Calculated properties

crystal	symmetry	theory	remark	E_f [eV/atom]	experimental value
Ba2SrHf3O9	Pmm2	r2SCAN	doubtful	-3.64	-
YSc₂In₂N₅	Cmmm	r2SCAN+rVV10	doubtful: it includes the strain energy of another functional's geometry	-1.28	-
IrCoSi₂	Pmc2₁	PET-OMat-S (machine-learned potential)	-	-0.60	-
ZrTi₂Ta₂N₅	R3m	LAK	doubtful: it includes the strain energy of another functional's geometry	-1.41	-
karrooite (MgTi2O5)	Cmcm	TPSS	doubtful: it includes the strain energy of another functional's geometry	-3.06	formation enthalpy = -2509 kJ/mol, or -3.251 eV/atom (298 K, NIST-JANAF thermochemical tables)
Cs₂S	P6₃/mmc	PET-MAD-S 1.6 (machine-learned potential)	-	-1.20	Cs2S (Pnma): formation enthalpy = -1.24 eV/atom (298 K)
La2Ti2O5S	P4/mmm	PBEsol	-	-3.01	-
Mn₂Ag₄GaPb	R3̄m	PET-OMat-S (machine-learned potential)	-	0.19	-
Mo₂RhNiAl₄	R3̄m	MACE-MPA-0 (machine-learned potential)	-	-0.32	-
YFe₂Si₂	I4/mmm	PBE	doubtful: it includes the strain energy of another functional's geometry	-0.66	-
CaTaCo₅Ni₅	Cmm2	MACE-MPA-0 (machine-learned potential)	-	0.07	-
LiAgO	P4/mmm	MACE-MPA-0 (machine-learned potential)	-	-1.03	-